Calculated properties

| Formula | Space group | System | Method | Remark | Result | measured |
|---|---|---|---|---|---|---|
| CaAuO₂ | C2/m | - | LMBJ | - | directional harmonic mean hole mass ⟨1/mh*⟩⁻¹ 0.775 m₀ | - |
| Ni₄AlGe₃ | Im3̄m | - | r2SCAN meta-GGA | - | cell volume per atom 12.2 Å³/atom | - |
| MgRh₂Al | P4/mmm | - | LAK | doubtful: it includes the strain energy of another functional's geometry | E_f -0.87 eV atom⁻¹ | - |
| Cd3HgS3Se | Pm | - | r2SCAN meta-GGA | - | cell volume per atom 26.4 Å³/atom | - |
| Ga₃BN₄ | P4̄3m | - | r2SCAN meta-GGA | - | computed band gap Eg 2.97 eV | - |
| 3R-NbSe₂ | - | - | rVV10 | - | lowest zone-center optical phonon frequency (negative if imaginary) 123.1 cm⁻¹ | - |
| TaPtGa | F4̄3m | - | r2SCAN meta-GGA | - | cell volume per atom 18.2 Å³/atom | - |
| MgGaInSe₂Te₂ | C2 | - | LMBJ | doubtful | directional harmonic mean hole mass ⟨1/mh*⟩⁻¹ 0.381 m₀ | - |
| InGa3Al3P7 | R3m | - | DFT (PBEsol) | - | directional harmonic mean hole mass ⟨1/mh*⟩⁻¹ 0.342 m₀; VRH shear modulus G 45.76 GPa; modulus of elasticity (Hill average) 115.8 GPa; C11 150.9 GPa; C12 51.43 GPa | - |
| VNi₂Si₂ | I4/mmm | - | HSE06 hybrid DFT | without LO-TO splitting | maximum zone-center phonon frequency (no LO-TO splitting) 586 cm⁻¹ | - |
| GaAlBAs3 | Imm2 | - | revM06 | - | computed Eg (direct) 2.874 eV | - |
| Sc₂Ni₂Si | Immm | - | HSE06 hybrid DFT | - | computed band gap Eg 0.00 eV | - |
| cubic Hf3N4 | I-43d | - | r2SCAN meta-GGA | - | one-third of the trace of the high-frequency dielectric tensor 10.08; direction-averaged n(0) 3.174; Δn (ne − no) 0.000 | - |
| Hg₄Zn₃Se₂Te₅ | R3m | +2.4% biaxial strain in the (11-20) plane | DFT (PBEsol) | without LO-TO splitting | maximum zone-center phonon frequency (no LO-TO splitting) 201 cm⁻¹ | - |
| Hf₂ZnGa₃ | R3̄m | - | r2SCAN meta-GGA | - | cell volume per atom 16.4 Å³/atom | - |
| ordered VSi₀.₇₅Ge₀.₂₅ | R3 | - | HSE06 hybrid DFT | - | near-Fermi-level density of states (DOS, window half-width ≈ 0.4 eV) 0.368 states/eV per atom; largest normal-mode wavenumber at the simulation cell's Brillouin-zone center 467.9 cm⁻¹; ΔE_mix vs. P213 VGe and P213 VSi 7.086 meV per atom | - |
| LaCoH₆ | R3̄m | -0.5% biaxial strain in the (0001) plane | DFT-LDA | - | static dielectric constant 27.9 | - |
| A15 V3Au | Pm-3n | - | HSE06 hybrid DFT | - | cell volume per atom 14.0 Å³/atom | V3Au (Pm-3m): volume 15.57 Å³/atom (diffraction) |
| BiSI | C2/m | - | RS-DDH | - | computed band gap Eg 2.23 eV | BiSI (Pnma): band gap 1.63 eV (band-edge photoluminescence peak at room temperature) |
| ordered La₂YSn₀.₅Si₀.₅C | I4/mmm | - | vdW-DF3-opt1 | - | cell volume per atom 25.5 Å³/atom | - |
| InGa₅P₃As₃ | P3m1 | - | r2SCAN meta-GGA | - | ρ_calc 4.833 g/cm³; average nearest-neighbor distance ⟨dNN⟩ 2.414 Å; cell parameter a 3.977 Å; length of lattice vector c 19.59 Å; average distance from the As site to its 4 nearest neighbors 2.469 Å | - |
| Sr₂NbO₄ | I4/mmm | on the lattice of Ba2NbO4 | r2SCAN meta-GGA | without LO-TO splitting | maximum zone-center phonon frequency (no LO-TO splitting) 523 cm⁻¹ | - |
| Hf₂N₂S | P6₃/mmc | - | DFT (PBEsol) | - | directional harmonic mean hole mass ⟨1/mh*⟩⁻¹ 0.422 m₀; VRH shear modulus G 80.45 GPa; modulus of elasticity (Hill average) 210.7 GPa; C11 304.2 GPa; C12 172.4 GPa | - |
| ErAuCu₄ | F4̄3m | +1.2% biaxial strain in the (001) plane | DFT (PBEsol) | - | near-Fermi-level density of states (DOS, window half-width ≈ 0.2 eV) 1.405 states/eV per atom; spin polarization ratio near the Fermi energy -57.00 %; maximum site-projected spin moment 2.592 μB; total energy per atom referenced to zero strain 2.327 meV per atom; mean biaxial stress (tension positive) 2.034 GPa | - |
| HfNbTa₂Ge₂ | Cmcm | - | DFT (PBEsol) | - | E_f -0.50 eV atom⁻¹ | - |
| SrAg₅ | F4̄3m | - | r2SCAN+SOC | - | cell volume per atom 20.8 Å³/atom | SrAg5 (P6/mmm): volume 21.29 Å³/atom (diffraction) |
| CaCuF₄ | P2₁/c | - | DFT (PBEsol) | - | maximum site-projected spin moment 0.724 μB | - |
| ordered Mg₀.₆Zn₀.₄Se | I4̄m2 | +1% uniaxial strain along [110] | r2SCAN meta-GGA | without LO-TO splitting | maximum zone-center phonon frequency (no LO-TO splitting) 343 cm⁻¹ | - |
| ScNiF₆ | R3̄ | - | PET-OMat-S (machine-learned potential) | - | cell volume per atom 13.8 Å³/atom | - |
| MgHfRh₄Zn₂ | P4/mmm | - | MACE-MPA-0 (machine-learned potential) | without LO-TO splitting | maximum zone-center phonon frequency (no LO-TO splitting) 294 cm⁻¹ | - |
| GeSb2Te4 | R3m | +3% uniaxial strain along [11-20], other dimensions held | rVV10 | without LO-TO splitting | maximum zone-center phonon frequency (no LO-TO splitting) 165 cm⁻¹ | GeSb2Te4 (alloy, R-3m): highest zone-centre phonon 172.5 cm⁻¹ (film, Raman scattering at 633 nm) |
| BeCdO₂ | I4̄2d | at 6 GPa | mBEEF | - | cell volume per atom 10.1 Å³/atom | - |